{"formula": "V2S3Se", "sg": "P-6m2", "case": "-1.5% biaxial strain in the (0001) plane", "xc": "PBE+D3(BJ)", "net spin moment [μB/atom]": 0.2}
{"formula": "α-tungsten hemicarbide", "sg": "#164", "xc": "RPBE", "density of states within about 0.2 eV of the Fermi energy [states/eV per atom]": 0.469, "Fermi-surface average of v_F [10⁵ m/s]": 6.871}
{"formula": "ordered Mg0.5Zn0.5Se", "sg": "#166", "case": "at 0.5 GPa", "xc": "DFT (LDA)", "average volume per atom [A^3/atom]": 19}
{"formula": "ordered PdSn0.5Ge0.5", "sg": "#31", "xc": "TPSS", "density of states within about 0.2 eV of the Fermi energy [states/eV per atom]": 0.251}
{"formula": "Na2Li2MnO4", "sg": "#63", "xc": "PBE+U", "calculated E_CBM − E_VBM over the mesh k-points only (may exceed the true E_g, taken as 0 if below 0.1 eV) [eV]": 0.51}
{"formula": "ordered Ta0.5Nb0.5WSe4", "sg": "#25", "case": "-1.6% biaxial strain in the (010) plane", "xc": "rev-vdW-DF2", "average volume per atom [A^3/atom]": 21}
{"formula": "La2RuAlO6", "sg": "#123", "case": "at 12 GPa", "xc": "DFT-PBE", "net spin moment [μB/atom]": 0.0}
{"formula": "Ba4Ti3O10", "sg": "#64", "xc": "DFT-PBEsol", "electron effective mass m* [m_0]": 0.65}
{"formula": "ordered Ga0.5Al0.5As0.5Sb0.5", "sg": "#25", "xc": "r2SCAN+D3(BJ)", "average volume per atom [A^3/atom]": 26}
{"formula": "ordered Cd0.5Hg0.5Se", "sg": "#115", "xc": "DFT-PBEsol", "energy relative to the P3m1 phase [meV/atom]": -1.63}
{"formula": "C3Sn3N8", "sg": "#174", "case": "at 10 GPa", "xc": "PET-OMAD-S (machine-learned potential)", "average volume per atom [A^3/atom]": 10}
{"formula": "PbSi5C6", "sg": "P3m1", "case": "-1.2% biaxial strain in the (0001) plane", "xc": "DFT (LDA)", "energy relative to the unstrained structure [meV/atom]": 5.477, "⟨σ_∥⟩ (tension positive) [GPa]": -6.741}
{"formula": "WMoRu5Ir", "sg": "Amm2", "case": "+1.2% shear strain between [100] and [001]", "xc": "PET-OMat-S (machine-learned potential)", "energy relative to the unstrained structure [meV/atom]": 0.885, "σ_shear [GPa]": 1.613}
{"formula": "MnTe (manganese monotelluride)", "sg": "#194", "xc": "MACE-MPA-0 (machine-learned potential)", "average volume per atom [A^3/atom]": 24, "experimental value": "volume = 25.25 Å³/atom (diffraction)"}
{"formula": "CrCl2 (chromium dichloride)", "sg": "#34", "case": "-2.4% biaxial strain in the (001) plane", "xc": "SevenNet-0 (machine-learned potential)", "energy relative to the unstrained structure [meV/atom]": 3.234, "⟨σ_∥⟩ (tension positive) [GPa]": -0.824}
{"formula": "ordered HfGa0.5Al0.5", "sg": "#65", "case": "+1% biaxial strain in the (010) plane", "xc": "DFT (LDA)", "density of states within about 0.2 eV of the Fermi energy [states/eV per atom]": 0.698, "energy relative to the unstrained structure [meV/atom]": 1.780, "⟨σ_∥⟩ (tension positive) [GPa]": 1.751}
{"formula": "GeSi2N4", "sg": "#11", "case": "+0.5% biaxial strain in the (010) plane", "xc": "DFT-PBEsol", "lattice parameter a [angstrom]": 7.786, "unit-cell parameter b [angstrom]": 2.958, "length of lattice vector c [angstrom]": 7.812, "D_calc [g/cm3]": 3.925, "mean nearest-neighbour (NN) spacing [angstrom]": 1.754, "shortest Si–neighbor distance in the first coordination shell [angstrom]": 1.738}
{"formula": "4H hexagonal metallic silver", "case": "+1.5% shear strain between [0001] and [11-20]", "xc": "DFT-PBE", "Fermi-surface average of v_F [10⁵ m/s]": 13.37, "energy relative to the unstrained structure [meV/atom]": 0.236, "σ_shear [GPa]": 0.268}
{"formula": "Pb2ZrNbO6", "sg": "#123", "case": "+1.5% uniaxial strain along [110]", "xc": "DFT-PBEsol", "density of states within about 0.2 eV of the Fermi energy [states/eV per atom]": 0.329, "energy relative to the unstrained structure [meV/atom]": 1.388, "uniaxial stress (+ tensile, − compressive) [GPa]": 2.202}
{"formula": "InS (indium(II) sulfide)", "sg": "#58", "case": "+4.5% shear strain between [100] and [001]", "xc": "DFT (r2SCAN)", "mean nearest-neighbour (NN) spacing [angstrom]": 2.526, "shortest In–neighbor distance in the first coordination shell [angstrom]": 2.526, "d_max from In to its first coordination shell [angstrom]": 2.799}
{"formula": "K2TaBiO6", "sg": "#225", "xc": "MACE-MPA-0 (machine-learned potential)", "longitudinal wave velocity of the polycrystalline aggregate [km s⁻¹]": 6.006, "isotropic aggregate V_S [km s⁻¹]": 3.631, "θ_D from elastic constants [K]": 491.8}
{"formula": "Co3Ir2Si10", "sg": "#166", "xc": "PET-OMat-S (machine-learned potential)", "G_VRH [GPa]": 51.04, "isotropic Young's modulus in the Voigt–Reuss–Hill (VRH) scheme [GPa]": 137.7}
{"formula": "ordered SnSSe0.75Te0.25", "sg": "#156", "case": "+1% uniaxial strain along [11-20]", "xc": "DFT (LDA)", "density of states within about 0.4 eV of the Fermi energy [states/eV per atom]": 0.171}
{"formula": "YIn2GaN4", "sg": "#8", "xc": "PET-MAD-S 1.6+D3(BJ) (machine-learned potential)", "average volume per atom [A^3/atom]": 15}